DFT results

Crystal & Symmetry & Case & Method & Remark & Computed bandgap energy [eV] & experiment \\
\hline
monoclinic Ir$_{2}$Bi$_{2}$TeS & P2$_{1}$ & - & hybrid DFT (HSE06) & - & 0.74 & - \\
cubic Ca$_{3}$PBr$_{3}$ & Pm-3m & - & DFT-PBEsol & - & 1.50 & - \\
Sr$_{2}$Cu & - & (110) film, approximately 8 Å thick, with Au on the outermost Cu sites & DFT (LDA) & - & 0.00 & - \\
Mg3WN3 & Cmcm & - & r2SCAN+D3(BJ)-ATM+SOC & - & 0.00 & - \\
Sr2Sn & Pnma & - & SOGGA & - & 0.19 & - \\
Rh2NiAl & Fm-3m & (110) surface, 4.2 Å film & hybrid DFT (HSE06) & - & 0.00 & - \\
SrCaSi & F-43m & (110) surface, 7.8 Å film & evGW0@r2SCAN & - & 0.97 & - \\
hexagonal zinc metatitanate & - & - & DFT (r2SCAN) & - & 3.48 & band gap 3.06 eV \\
tetragonal Lu$_{2}$Cu$_{2}$In(101) surface & P4/mbm & 9.8 Å slab & AM05 & - & 0.00 & - \\
monoclinic TiSnSSe$_{3}$ & Cm & sheet, 1L & optB88-vdW & - & 0.00 & - \\
monoclinic Au$_{2}$Ag$_{3}$ & C2/m & - & hybrid DFT (HSE06) & - & 0.00 & - \\
tetragonal ScZrN$_{2}$(110) surface & P4/mmm & 11.3 Å slab & DFT-PBEsol & - & 0.00 & - \\
monoclinic Fr$_{2}$Na$_{3}$LiP$_{2}$ & Pm & - & r2SCANh & - & 1.03 & - \\
orthorhombic BaPtBi$_{3}$(010) surface & Pmn2$_{1}$ & 19.6 Å slab & DFT-PBEsol & - & 0.00 & - \\
cubic NiBiSe(001) surface & P2$_{1}$3 & 12.3 Å slab & DFT (r2SCAN) & - & 0.00 & - \\
tetragonal ordered Hg$_{0.8}$Zn$_{0.2}$S(100) surface & I-4m2 & 8.1 Å slab & hybrid DFT (HSE06) & - & 1.75 & - \\
trigonal Mg$_{3}$Pd$_{4}$Al$_{2}$(10-10) surface & P-3m1 & 11.3 Å slab & hybrid DFT (HSE06) & - & 0.00 & - \\
ZrAgAl & Cmcm & (110) surface, 9.1 Å film & HISS & - & 0.00 & - \\
tetragonal WPd$_{2}$Ag(110) surface & P4/mmm & 7.9 Å slab & DFT-PBEsol & - & 0.00 & - \\
tetragonal lithium aluminum diselenide & I-42d & - & GW (G0W0 from HSE06) & - & 4.71 & LiAlSe2 (Pna21): band gap 3.6 eV (powder, optical band gap) \\
hexagonal cadmium(II) selenide(10-10) surface & - & 3.7 Å slab & vdW-DF2 & - & 1.76 & bulk CdSe (P63mc): band gap 1.7 eV (300 K) \\
MgHg4SeTe4 & Imm2 & (010) surface, 9.1 Å film & hybrid DFT (HSE06) & doubtful: the cells may differ in a second way, such as a distortion that only some of them made, so their differences needn't come from the stated change & 1.28 & - \\
cubic yttrium hypocarbide(001) surface & Fd-3m & 5.1 Å slab & DFT (LDA) & - & 0.00 & bulk Y2C (R-3m): band gap 0 eV (metallic, no gap) \\
trigonal Fe$_{2}$Co(11-20) surface & P-3m1 & 7.9 Å slab & hybrid DFT (HSE06) & - & 0.00 & - \\
rhombohedral Pd$_{2}$CuSn$_{4}$(10-11) surface & R-3m & 7.4 Å slab & DFT-PBEsol & - & 0.00 & - \\
Pd2AsSe & P21/c & (001) surface, 11.4 Å film & AM05 & - & 0.00 & - \\
TaSnPt2Se8 & Pm & sheet, 1 layer & HSE06+D3(BJ) & - & 0.00 & - \\
double perovskite MgLa$_{2}$IrO$_{6}$(010) surface & - & 5.6 Å slab & hybrid DFT (HSE06) & - & 1.58 & - \\
SrMgSi & Pnma & (100) surface, 3.9 Å film & DFT (r2SCAN) & - & 0.00 & - \\
tetragonal CaAg$_{2}$GaS$_{4}$(100) surface & I-42m & 13.6 Å slab & hybrid DFT (HSE06) & - & 0.00 & - \\
cubic Ag$_{4}$TaNb$_{3}$O$_{12}$ & Im-3m & - & GW (G0W0 from r2SCAN) & - & 2.64 & - \\
rhombohedral Cs$_{3}$K$_{2}$AuAs$_{2}$(11-20) surface & R-3m & 8.9 Å slab & HISS & - & 0.57 & - \\